Al7P5Sb2 in R3m | SevenNet-0 (machine-learned potential) | volume 22.9 Å³ per atom
LaIrSbO$_6$ in #162 | r2SCAN | volume 14.1 Å³ per atom
TiPtSe$_4$ in #10 | r2SCAN+D3(BJ) | volume 21.9 Å³ per atom
CuAgNi2Al2 in Amm2 | r2SCAN | volume 12.8 Å³ per atom
massicot (plumbous oxide), under 0.5 GPa | r2SCAN+D3(BJ) | volume 19.0 Å³ per atom [expt.: PbO (Pbcm) at ambient pressure: volume = 19.30 Å³/atom (diffraction)]
C$_4$H$_5$NO$_3$ in #19, under 2 GPa | r2SCAN+D3(BJ) | volume 8.1 Å³ per atom [expt.: C4H5NO3 (P212121) at ambient pressure: volume = 9.41 Å³/atom (133 K, diffraction)]
Zr$_3$SnSe$_2$Te$_6$ in #10 | rev-vdW-DF2 | volume 29.7 Å³ per atom
CuPt-ordered InAs$_{0.5}$Sb$_{0.5}$ in #160 | SevenNet-0 (machine-learned potential) | volume 33.0 Å³ per atom
TeS in #186 | PET-MAD-S 1.6 (machine-learned potential) | volume 38.9 Å³ per atom
YbAsO4 in I41/amd, +3% uniaxial strain along [001] | HSE06 | volume 12.7 Å³ per atom [expt.: unstrained YbAsO4 (I41/amd): volume = 12.64 Å³/atom (293 K, diffraction)]
AlGeP in #156 | PBEsol | volume 21.3 Å³ per atom
NbCo$_4$Ga$_3$ in #139 | PBEsol | volume 12.1 Å³ per atom